Simulation summary

| crystal | space group | case | method | remark | result | experiment |
|---|---|---|---|---|---|---|
| C1 N1 Nb1 Ta1 | R3m | - | PET-MAD-S 1.6 (machine-learned potential) | - | average volume per atom 11.1 Å³/atom | - |
| As1 Br2 K1 Sr2 | P-6m2 | - | PBEsol | - | elastic constant C13 11.16 GPa; elastic constant C33 50.96 GPa; elastic constant C44 12.05 GPa; polycrystalline Poisson's ratio ν (Hill average) 0.272; longitudinal sound speed in the polycrystalline material 3.419 km s⁻¹; isotropic aggregate VS 1.914 km s⁻¹ | - |
| Pb1 S1 Sn1 Te1 | P4/mmm | under 1 GPa pressure | revTPSS | - | average volume per atom 29.0 Å³/atom | - |
| hcp Pt | - | - | PBEsol | - | average volume per atom 15.1 Å³/atom | Pt (Fm-3m): volume = 15.09 Å³/atom (diffraction) |
| VTi3Si3Ge | Pm | - | optB86b-vdW | - | D(E) averaged from about 0.2 eV below to about 0.2 eV above EF 0.537 states/eV per atom | - |
| ordered W0.5Mo0.5O3 | P4cc | -2.25% (001) biaxial strain, out-of-plane dimension fixed | r2SCAN | doubtful | me* 0.31 mₑ | - |
| Bi1 La2 O6 Sc1 | P4/mmm | - | PBEsol | - | theoretical density 6.989 g/cm³; ⟨dNN⟩ 2.209 Å; a-axis length 4.210 Å; c-axis length 8.415 Å; average distance from the Bi site to its 6 nearest neighbors 2.147 Å | - |
| C1 Si1 Ta1 V1 | R3m | - | MACE-MPA-0 (machine-learned potential) | - | B0 176 GPa | - |